Computed values

r²SCAN predicts that Mg1 Pd3 Y2 (space group P4/mmm) has an elastic constant C$_{33}$ of 154.4 GPa, an elastic constant C$_{44}$ of 34.84 GPa, a Poisson's ratio (Voigt–Reuss–Hill average) of 0.334, a longitudinal sound speed in the polycrystalline material of 4.430 km s⁻¹, a transverse sound velocity v$_{t}$ of the polycrystalline aggregate of 2.210 km s⁻¹ and a Debye temperature from elastic wave velocities of 273.6 K. AM05 predicts that At3 Ca1 Cs1 (space group Cmcm) has a calculated maximum gap around the Fermi energy of 2.699 eV and a calculated E$_{LUMO}$ − E$_{HOMO}$ of 2.699 eV. GGA-PBEsol gives Al1 Mn1 Ru1 Ti1 (space group F-43m) (remark: without LO-TO splitting) a highest optical phonon frequency at Γ of 337 cm^-1. Measurements on undoped YInO3 (P63cm) find a band gap of 3.8 eV (powder, diffuse reflectance edge). HSE03 gives Ga substituting for In in YInO3 (space group Pnma) (1 in 8) a calculated maximum gap around the Fermi energy of 4.135 eV and a calculated E$_{LUMO}$ − E$_{HOMO}$ of 4.135 eV.